First-principles data

crystal; symmetry; case; measured; theory; remark; result
Sc3Au2Pt; P4/mmm, No. 123; -; -; SevenNet-0 (machine-learned potential); -; lowest optical phonon at the zone centre (negative if imaginary) 38.52 cm⁻¹
Ba2IrO4; I4/mmm, No. 139; -1% isotropic strain within the (110) plane; -; HSE12+SOC; -; volume 15.0 Å³ per atom
CaYAsS; R3m, No. 160; -; -; HSE06 hybrid DFT; -; calculated band gap 1.01 eV
YLuSi2O7; C2, No. 5; -; -; MACE-MPA-0 (machine-learned potential); -; volume 13.1 Å³ per atom
MoAlB4; P6/mmm; -1.6% uniaxial strain along [1-100]; -; PET-OMat-S (machine-learned potential); -; volume 8.5 Å³ per atom
InGa3As4; Pm; -; -; MACE-MPA-0+D3(BJ) (machine-learned potential); -; highest zone-centre vibration of the computed cell 259.8 cm⁻¹
Cs2SnBrCl3I2; Fmm2, No. 42; -; -; r2SCAN+D3(BJ); without LO-TO splitting; highest zone-center phonon frequency 280 cm⁻¹
TiIr; Cmmm, No. 65; -0.75% isotropic strain within the (001) plane; -; GAM; -; lowest optical phonon at the zone centre (negative if imaginary) 94.93 cm⁻¹
AuBGeO4; I-4, No. 82; -; -; MACE-MPA-0+D3(BJ) (machine-learned potential); -; lowest optical phonon at the zone centre (negative if imaginary) 52.39 cm⁻¹
MgSiO3; P21/m, No. 11; -; MgSiO3 (Pbca): volume = 10.40 Å³/atom (diffraction); SevenNet-0+D3(BJ) (machine-learned potential); -; volume 11.0 Å³ per atom
Ti2MoWGe4Si4; C222, No. 21; -; -; DFT-LDA; -; calculated band gap 0.00 eV
LaIn2; Fd-3m, No. 227; -; -; r2SCAN meta-GGA; -; formation energy -0.63 eV per atom